Compound; Space group; System; Theory; Result; measured
BaCaCu8P4; C2/m; -; r²SCAN; "a-axis lattice constant 7.862 angstrom; unit-cell edge length b 7.992 angstrom; cell length c 7.549 angstrom; mass density 5.869 g/cm^3; nearest-neighbor distance averaged over all atoms 2.417 angstrom; ∠(a, c) of the conventional cell 105.0 °"; -
epsilon1-Cu3Ge; Pmmn; -2% uniaxial strain along [100]; r²SCAN; "a-axis lattice constant 4.096 angstrom; unit-cell edge length b 5.279 angstrom; cell length c 4.557 angstrom; mass density 8.875 g/cm^3; nearest-neighbor distance averaged over all atoms 2.543 angstrom; minimum first-shell distance around Cu 2.535 angstrom"; Cu3Ge (Pmmn): a = 4.2 Å (on the paper's own axes)